DFT results

GGA-PBE predicts that TaRuS4 (P21/c, no. 14) (at 10 GPa) has a theoretical VBM–CBM gap of 0.00 eV.
GGA-PBE gives half-Heusler MgCuBi (remark: doubtful; without LO-TO splitting) a top zone-centre optical mode of 201 cm^-1.
LDA predicts that filled skutterudite CeRu4P12 has a cell volume per atom of 14.9 Å^3/atom.
r²SCAN gives HfWO5 (Pmm2) (+1% biaxial strain in the (001) plane) a first-shell O bond distance (max.) of 2.147 Å and a (001) out-of-plane strain of -0.337 %.
Experimentally, SnSe2 (P-3m1) has a band gap of 1.03 eV (n-type). PBEsol0 predicts that 1T-SnSe2 (P-3m1, no. 164) (-1.5% biaxial strain in the (0001) plane) has a theoretical VBM–CBM gap of 1.62 eV.
GGA-PBE gives Ba2VRuO6 (P4/mmm, no. 123) (+1.2% shear strain between [100] and [001]) (remark: doubtful) a net magnetic moment μ of 0.15 μB per atom.
GGA-PBE predicts that YIn2BN4 (I4/mmm, no. 139) has an E_f of 0.09 eV per atom.
rigid-ion Morse (force field) gives CoZnO2 (Cm, no. 8) a cell volume per atom of 11.8 Å^3/atom.
Experiment gives PbTiO3 (P4mm) a formation enthalpy of -1194 kJ/mol, or -2.476 eV/atom (298 K, Kubaschewski's thermochemical tables). r²SCAN predicts that cubic perovskite PbTiO3 (started as Pmmm) has an E_f of -2.56 eV per atom.
r²SCAN predicts that Y2AlCoO6 (P-6m2, no. 187) (on the lattice of Y2MnCoO6) has a net magnetic moment μ of 0.40 μB per atom.
PET-OMat-S (machine-learned potential) gives L12 Pt3Mn a bulk modulus of 189 GPa.
r2SCAN+rVV10 gives ordered Zr0.5Ti0.5CoSb (P-4m2, no. 115) a cell volume per atom of 17.5 Å^3/atom.
LDA predicts that TaPt3SSe7 (P3m1, no. 156) has an E_f of -0.47 eV per atom.
GGA-PBE gives Tl3AsSe3 (R3m, no. 160) (+1% biaxial strain in the (10-10) plane) a strain energy of 0.220 meV atom⁻¹ and a ⟨σ∥⟩ (tension positive) of 0.115 GPa.
Experiment gives unstrained MoP (P-6m2) a density of 7.5 g/cm³. Experiment gives unstrained MoP (WC type, P-6m2) a = 3.223, c = 3.191 Å. GGA-PBE predicts that hexagonal MoP (+2.4% uniaxial strain along [11-20]) has a unit-cell parameter c of 3.178 Å, a crystallographic density Dx of 7.164 g/cm^3, an average nearest-neighbor distance of 2.458 Å, a smallest first-neighbour distance of phosphorus of 2.458 Å, a first-shell P bond distance (max.) of 2.473 Å and a mean transverse strain ε_trans of -0.582 %.
GGA-PBE predicts that TiNbRu2 (P4/mmm, no. 123) (+3.6% shear strain between [110] and [001]) has a theoretical VBM–CBM gap of 0.00 eV.
GGA-PBEsol gives VMnNi6 (Pmm2, no. 25) a first-shell Ni bond distance (max.) of 2.514 Å.
When BaSe (Fm-3m) is measured, the volume is 35.94 Å³/atom (diffraction). GGA-PBEsol predicts that B1 BaSe has a cell volume per atom of 35.6 Å^3/atom.
r²SCAN gives TiRu2Al (Fm-3m, no. 225) (on the lattice of TiNi2Al) a bulk modulus of 354 GPa.
LDA gives PtRhAl4 (P4/mmm) (+1.5% uniaxial strain along [100]) a theoretical VBM–CBM gap of 0.00 eV.
Experimentally, Si (Fd-3m) has a highest zone-centre phonon of 520.4 cm⁻¹ (diamond cubic, Raman spectroscopy). CHGNet 0.3.0 (machine-learned potential) predicts that Si (remark: without LO-TO splitting) has a top zone-centre optical mode of 382 cm^-1.
rVV10 gives ordered ZrSe0.5Te1.5 (P3m1, no. 156) (+1.2% uniaxial strain along [1-100]) a N(E) within ~0.4 eV of EF of 0.417 states/eV per atom, a strain energy of 0.994 meV atom⁻¹ and a uniaxial tensile stress (negative in compression) of 0.829 GPa.
LDA gives CsNaMgSe2 (P-4m2, no. 115) an electron effective mass of 0.22 m0.
GGA-PBEsol gives Co3Cu2 (C2/m, no. 12) a unit-cell parameter a of 7.852 Å, a b-axis length of 3.497 Å, a unit-cell parameter c of 5.561 Å, a crystallographic density Dx of 9.291 g/cm^3, an average nearest-neighbor distance of 2.441 Å and an angle between the a and c axes of the conventional cell of 134.7 degrees.
WC gives TaTiO4 (Cmmm, no. 65) (+1.5% biaxial strain in the (100) plane) a net magnetic moment μ of 0.12 μB per atom.
GGA-PBE predicts that ReRh (P4/mmm, no. 123) (+2% uniaxial strain along [110]) has a cell volume per atom of 14.5 Å^3/atom.
r²SCAN predicts that SbFeO2F2 (C2/c, no. 15) (+2% biaxial strain in the (100) plane) has a net magnetic moment μ of 0.00 μB per atom.
GGA-PBE gives ordered In0.5Al0.5N (P3m1, no. 156) (+2% biaxial strain in the (0001) plane, other dimensions held) (remark: without LO-TO splitting) a top zone-centre optical mode of 662 cm^-1.
PET-OMat-S (machine-learned potential) predicts that Li2NbSbO6 (R-3, no. 148) has a cell volume per atom of 10.9 Å^3/atom.
PBEsol+U gives Mg4MnO5 (R-3m, no. 166) (+1.6% uniaxial strain along [0001]) a net magnetic moment μ of 0.50 μB per atom.
PBE0 predicts that ordered Zn0.5Cd0.5Te (P-4m2, no. 115) (+3.6% biaxial strain in the (001) plane) has a theoretical Eg (direct) of 2.443 eV.
GGA-PBEsol gives MoZrN2 (P4/mmm) (on the lattice of HfZrN2) a bulk modulus of 226 GPa.